We ran PET-OMat-S (machine-learned potential) on Pb3Sn2Se2Te3 (I4mm) (at 4 GPa) and found that its atomic volume is 30 Å3/atom.
We ran PBE+D3(BJ) on GeC (R-3m) (at 1.5 GPa) and found that its atomic volume is 15 Å3/atom.
We ran CHGNet 0.3.0+D3(BJ) (machine-learned potential) on GeSiO4 (P63) and found that its atomic volume is 16 Å3/atom.
When Pt3Sn (Pm-3m) is measured, the volume is 16.00 Å³/atom (diffraction). We ran PBEsol on Cu3Au-type Pt3Sn and found that its atomic volume is 16 Å3/atom.